CoCu (space group P$\bar{3}$m1), (10$\bar{1}$0)-oriented surface, 4.3 Å film by DFT (PBE) -> density of states within about 0.2 eV of the Fermi level 0.830 states/eV per atom, spin polarisation near the Fermi level -64.87 %, largest spin moment on one atom 1.746 μB
AgTe$_{2}$Y (space group P$\bar{4}$2$_{1}$m), (100)-oriented surface, 3.5 Å film by HSE06@PBE -> calculated band gap 1.83 eV
rutile GeO2 (space group P42/mnm), (100) surface, 11.1 Å film by HSE06@PBE -> calculated band gap 3.74 eV; vs experiment: bulk GeO2 (rutile, P42/mnm): band gap = 4.68 eV
PbSe, atomically thin sheet by optB88-vdW -> electron affinity 3.25 eV
B2 CdSc (space group Pm$\bar{3}$m), (110)-oriented surface, 14.8 Å film by DFT (PBEsol) -> surface energy 1.29 J/m2
B$_{2}$CTe (space group R3m), substitutional As on the Te site, 25% As by DFT-LDA -> density of states within about 0.4 eV of the Fermi level 0.173 states/eV per atom
O$_{2}$Ti (space group Pnma), (001)-oriented surface, 13.5 Å film by DFT (PBE) -> calculated band gap 2.65 eV; vs experiment: O2Ti (TiO2(B)): band gap = 3.0 eV (n-type)
ScCdInO4 (space group R3m), (11-20) surface, 3.4 Å film by DFT-LDA -> electron affinity 4.28 eV
W3S5Se (space group Cm), sheet, 2 layers by DFT (PBE) (remark: doubtful) -> ionization energy 4.88 eV
MoRu (space group P-6m2) by DFT (PBE) -> lattice constant a 2.771 Å, lattice constant c 4.446 Å
B1 OZn, (110)-oriented surface, 10.7 Å film by PBE+D3 (remark: doubtful: it includes the strain energy of another functional's geometry) -> surface energy 1.81 J/m2
wurtzite SiGe (space group P63mc), neutral Ge-on-Si antisite, 36-atom cell, Ge-rich by DFT-LDA (remark: doubtful: it includes the strain energy of another functional's geometry) -> formation energy 0.01 eV
N$_{4}$NbTaZr$_{2}$ (space group Pmm2), substitutional Sc on the Zr site (site 1 of 2), 25% Sc by DFT (PBEsol) -> density of states within about 0.4 eV of the Fermi level 0.339 states/eV per atom
MgZnSiGeO6 (space group R3) by rigid-ion Morse (force field) -> volume 9.5 Å³/atom
C$_{5}$Si$_{4}$Sn (space group P3m1), neutral antisite Si on the C sublattice (site 4 of 5), 40-atom cell, from the pure elements by RPBE (remark: doubtful: it includes the strain energy of another functional's geometry) -> formation energy 4.21 eV
Ti (space group Cmmm), substitutional Hf (14-fold site), under +3% of biaxial strain in the (10-10) plane, 1 in 36 by DFT (PBE) -> lattice constant a 4.717 Å, lattice constant b 7.810 Å, lattice constant c 2.916 Å, mean distance from the doped site to its 14 nearest neighbours 3.049 Å, change in volume per atom 0.464 %
Cs$_{6}$S$_{6}$SnZn (space group Cm), substitutional P on the S site (site 2 of 4), 1 in 12 by DFT (PBEsol) -> lattice constant a 9.147 Å, lattice constant b 13.59 Å, lattice constant c 8.283 Å, mean distance from the doped site to its 2 nearest neighbours 2.449 Å, change in volume per atom 0.242 %
Cd₄Te₂SeS (space group P4̄2m) by DFT (PBEsol) -> longitudinal speed of sound in a polycrystal 3.488 km/s, transverse speed of sound in a polycrystal 1.630 km/s, elastic Debye temperature 176.1 K
hexagonal WSi2 (space group P6222), (11-20) surface, 7.6 Å film by DFT (PBEsol) -> mean distance to the nearest neighbour 2.520 Å, distance between the film's outermost nuclei 7.050 Å, shortest distance between two atoms 2.457 Å
C$_{2}$Ge$_{2}$Si$_{3}$Sn (space group Pmm2), substitutional P on the Ge site (2-fold site), under +3% of biaxial strain in the (001) plane (on the ordered crystal's own axes), 1 in 8 by DFT (PBEsol) -> density of states within about 0.4 eV of the Fermi level 0.237 states/eV per atom
1T-RhTe$_{2}$ (space group P$\bar{3}$m1) by DFT (PBEsol) -> density of states within about 0.2 eV of the Fermi level 0.532 states/eV per atom, mean Fermi velocity 6.480 10⁵ m/s
Br$_{3}$CuGaI (space group Cm) by PBE+D3(BJ) -> volume 26.7 Å³/atom
MoPt2-type Ni$_{2}$V, (001)-oriented surface, 11.3 Å film by revPBE (remark: doubtful: it includes the strain energy of another functional's geometry) -> surface energy 2.47 J/m2
In2Ga2AlP5 (space group R3m), (11-20) surface, 7.9 Å film by DFT (PBEsol) -> mean distance to the nearest neighbour 2.373 Å, distance between the film's outermost nuclei 6.782 Å, shortest distance between two atoms 2.312 Å
CGeSi$_{2}$ (space group P6$_{3}$mc), (11$\bar{2}$0)-oriented surface, 3.4 Å film by optB88-vdW (remark: doubtful: the gap is so narrow that the bands may be crossed or inverted) -> calculated smallest direct gap 0.075 eV
FeNiB2 (space group P21/m), (010) surface, 9.1 Å film by PET-MAD-S 1.6 (machine-learned potential) -> surface energy 3.04 J/m2
TaN (space group P-62m) by DFT (PBEsol) -> formation energy -1.33 eV/atom; vs experiment: TaN (phase not stated): formation enthalpy = -1.26 eV/atom (298 K)
C$_{3}$Hf$_{2}$Zr (space group Immm), (010)-oriented surface, 6.9 Å film by PET-MAD-S 1.6 (machine-learned potential) -> surface energy 1.85 J/m2
Pb2SSe (space group R-3m), (11-20) surface, 8.6 Å film by DFT (PBEsol) -> calculated band gap 1.21 eV; vs experiment: bulk PbS0.5Se0.5 (alloy, Fm-3m): band gap = 0.33 eV (300 K)
Al₃CdInMgS₈ (space group R3m) by LAK (remark: doubtful: it includes the strain energy of another functional's geometry) -> energy of mixing from MgCdIn4S8 and MgCdAl4S8 in the F-43m structure 16.08 meV/atom
Ga$_{2}$SeTe (space group R3m), atomically thin sheet, 1 layer by PBE+D3(BJ) -> calculated smallest direct gap 1.234 eV; vs experiment: GaTe0.5Se0.5 (alloy, monoclinic, C2/m): band gap = 1.8 eV (nanostructure, photoluminescence)
GeSn (space group F$\bar{4}$3m), (110)-oriented surface, 8.8 Å film, hydrogen-capped by DFT (PBE) -> distance between the film's outermost nuclei other than H 6.484 Å, shortest distance between two atoms other than H 2.661 Å